Computed values

formula & space group & observed & functional & remark & result \\
\hline
Bi2CaBa3O9 & P-3m1, No. 164 & - & r2SCAN meta-GGA & - & gap slope with pressure 53.0 meV/GPa; computed gap slope with log volume -5.86 eV; computed least direct gap slope with log volume -5.00 eV; hydrostatic bulk modulus 111 GPa \\
LaPbKBr6 & P-31c, No. 163 & - & r2SCAN+rVV10 & - & gap slope with pressure 8.0 meV/GPa; computed gap slope with log volume -0.12 eV; computed least direct gap slope with log volume -0.22 eV; hydrostatic bulk modulus 14.7 GPa \\
C2H4NaO6P & P2/c, No. 13 & - & r2SCAN+rVV10 & - & gap slope with pressure 6.1 meV/GPa; computed gap slope with log volume -0.14 eV; computed least direct gap slope with log volume -0.02 eV; hydrostatic bulk modulus 23.6 GPa \\
BaMnSn2Se4 & Cmcm & - & r2SCAN+rVV10 & - & gap slope with pressure -88.9 meV/GPa; computed gap slope with log volume 4.21 eV; computed least direct gap slope with log volume 4.21 eV; log moment slope with log volume 0.11; hydrostatic bulk modulus 47.4 GPa \\
SnTe2S6 & C2/m, No. 12 & - & r2SCAN+rVV10 & - & gap slope with pressure -26.0 meV/GPa; computed gap slope with log volume 0.66 eV; computed least direct gap slope with log volume 1.04 eV; hydrostatic bulk modulus 25.3 GPa \\
BaLa2IrO8 & P2/m, No. 10 & - & r2SCAN meta-GGA & - & gap slope with pressure -12.6 meV/GPa; computed gap slope with log volume 1.50 eV; computed least direct gap slope with log volume 1.52 eV; log moment slope with log volume 0.26; hydrostatic bulk modulus 120 GPa \\
SrZnVP2O8 & P-1, No. 2 & - & r2SCAN+U & - & gap slope with pressure 17.1 meV/GPa; computed gap slope with log volume -1.48 eV; computed least direct gap slope with log volume -1.63 eV; log moment slope with log volume 0.10; hydrostatic bulk modulus 86.7 GPa \\
CaAlGeF & P4/nmm & - & r2SCAN meta-GGA & - & gap slope with pressure 35.3 meV/GPa; computed gap slope with log volume -2.20 eV; computed least direct gap slope with log volume -2.22 eV; hydrostatic bulk modulus 62.3 GPa \\
Ca2ZnB2O6 & C2/m, No. 12 & - & r2SCAN meta-GGA & - & gap slope with pressure 42.0 meV/GPa; computed gap slope with log volume -5.17 eV; computed least direct gap slope with log volume -5.22 eV; hydrostatic bulk modulus 123 GPa \\
C12H10Cl2N2Zn & P-1, No. 2 & - & r2SCAN+rVV10 & - & gap slope with pressure -178 meV/GPa; computed gap slope with log volume 2.30 eV; computed least direct gap slope with log volume 1.73 eV; hydrostatic bulk modulus 12.9 GPa \\
Er2OS2 & P2_1/c, No. 14 & - & r2SCAN meta-GGA & 4f levels left out & gap slope with pressure -17.5 meV/GPa; computed gap slope with log volume 1.77 eV; computed least direct gap slope with log volume 2.29 eV; hydrostatic bulk modulus 101 GPa \\
PtTl2Br2Cl2 & Pmm2, No. 25 & - & r2SCAN+rVV10 & - & gap slope with pressure -196 meV/GPa; computed gap slope with log volume 3.76 eV; hydrostatic bulk modulus 19.1 GPa \\
PtNa2C2 & P-3m1, No. 164 & - & r2SCAN meta-GGA & - & gap slope with pressure -0.8 meV/GPa; computed gap slope with log volume 0.03 eV; computed least direct gap slope with log volume -0.15 eV; hydrostatic bulk modulus 35.6 GPa \\
6H-Ru2InBa3O9 & - & - & r2SCAN meta-GGA & - & gap slope with pressure 14.9 meV/GPa; computed gap slope with log volume -1.99 eV; computed least direct gap slope with log volume -2.20 eV; log moment slope with log volume 0.11; hydrostatic bulk modulus 134 GPa \\
PbB2O3F2 & P31m, No. 157 & - & r2SCAN meta-GGA & - & gap slope with pressure 53.3 meV/GPa; computed gap slope with log volume -3.44 eV; computed least direct gap slope with log volume -4.34 eV; hydrostatic bulk modulus 64.6 GPa \\
scheelite CrCaO4 & - & CrCaO4 (I41/amd): bulk modulus 103.7 GPa (powder, energy-dispersive X-ray diffraction in a diamond anvil cell) & r2SCAN meta-GGA & - & gap slope with pressure -6.1 meV/GPa; computed gap slope with log volume 0.53 eV; computed least direct gap slope with log volume 0.86 eV; hydrostatic bulk modulus 88.1 GPa \\